Compound	Space group	Functional	Remark	Result	expt.
NbO₂	P4₂/mnm	r2SCAN	-	formation energy per atom -2.75 eV atom⁻¹	NbO2 (I41/a): formation enthalpy -796.2 kJ/mol (298 K)
BeLi₂TeBr₂	P3m1	HSE06	-	theoretical bandgap energy 3.07 eV	-
CrP₂O₆	C2/m	r²SCAN+U	-	magnetic moment 0.00 Bohr magnetons per atom	-
InKTe₂	I4/mcm	the RPA on the volume (on PBEsol's orbitals)	-	RPA atomic volume 33.74 Å^3/atom	volume 33.53 Å³/atom (diffraction)
Mn₄CsAsSe₃	Amm2	r2SCAN	-	cell volume per atom 30.3 Å^3/atom	-
OsAgBr₆	R-3	r²SCAN+rVV10	-	cell volume per atom 26.7 Å^3/atom	-
ScNiSi2	Pnma	r2SCAN	-	theoretical bandgap energy 0.00 eV	-
Sn₂FeMnCa₂	P-4m2	r2SCAN	the magnetic order is undecided	site magnetic moment (max.) 4.04 μ_B; net magnetization 0.00 T; absolute spin polarisation at the Fermi level 0.0 %; energy gain of the FM state over the most stable alternative spin configuration -112 meV per magnetic atom	-